Computed values

## CsDySb2TeSe4 in Pnma
r2SCAN+rVV10 results
V/N: 32 Å³ per atom

## Zr4Mo3Re3Tc2 in P-6m2
DFT-PBEsol results
V/N: 17 Å³ per atom

## Si2O3Br2 in I213
DFT-r2SCAN results
V/N: 23 Å³ per atom

## Sn5P12S5 in Pm
r2SCAN+rVV10 results
V/N: 23 Å³ per atom

## Ta2MoO6 in P42/mnm
DFT-r2SCAN results
V/N: 12 Å³ per atom

## TlBiSb in Imm2
r2SCAN+rVV10 results
V/N: 32 Å³ per atom

## Zr2TiS3Cl3 in Pmmn
r2SCAN+rVV10 results
V/N: 22 Å³ per atom

## Li2Nb3O6 in P63/mcm
DFT-PBEsol results
V/N: 10 Å³ per atom

## MgZn7O8 in Cm
DFT-r2SCAN results
V/N: 12 Å³ per atom

## Hf2B2N in R-3m
DFT-PBEsol results
V/N: 10 Å³ per atom

## K3Tc4O12 in P23
r2SCAN+rVV10 results
V/N: 14 Å³ per atom

## PbSn2GeTe4 in Cm
r2SCAN+rVV10 results
V/N: 31 Å³ per atom

## LiAlSn3 in P-4m2
r2SCAN+rVV10 results
V/N: 27 Å³ per atom

## Ga11Ti2V11O48 in P1
DFT-r2SCAN results
V/N: 10 Å³ per atom

## SrLa3Te4 in Pm-3m
DFT-r2SCAN results
V/N: 35 Å³ per atom

## ScPt4Sn5 in P-6m2
DFT-PBEsol results
V/N: 21 Å³ per atom

## CuTi6NbN8 in Fm-3m
DFT-r2SCAN results
V/N: 10 Å³ per atom

## CdHfN2 in R-3m
r2SCANh results
V/N: 13 Å³ per atom

## AuSn2P3 in Cc
DFT-r2SCAN results
V/N: 24 Å³ per atom

## Sn3As4 in I-42m
r2SCAN+rVV10 results
V/N: 28 Å³ per atom

## NaAlAs4 in Pnma
r2SCAN+rVV10 results
V/N: 23 Å³ per atom

## NaW3O8 in Amm2
DFT-r2SCAN results
V/N: 12 Å³ per atom

## Ba5Pd4S in P-4m2
DFT-r2SCAN results
V/N: 32 Å³ per atom

## CuSi2N3 in Imm2
DFT-HSE06 results
V/N: 10 Å³ per atom

## Ti2V7Ag3Cd4 in P4/mmm
DFT-PBEsol results
V/N: 16 Å³ per atom

## SiTe2O8 in P21
r2SCAN+rVV10 results
V/N: 11 Å³ per atom

## HfSi3 in Cmcm
DFT-r2SCAN results
V/N: 16 Å³ per atom

## magnesium niobate (MgNb2O6) in Pbcn
DFT-r2SCAN results
V/N: 11 Å³ per atom
experiment: volume = 11.31 Å³/atom (diffraction)

## Mg2ZnAs2 in Fdd2
r2SCAN+rVV10 results
V/N: 21 Å³ per atom

## Ba3LaRuO6 in R-3c
DFT-r2SCAN results
V/N: 17 Å³ per atom

## Sc7Ti2TaN10 in P63/mmc
DFT-r2SCAN results
V/N: 11 Å³ per atom

## Ta2O3Br3 in Pmmm
DFT-HSE06 results
V/N: 26 Å³ per atom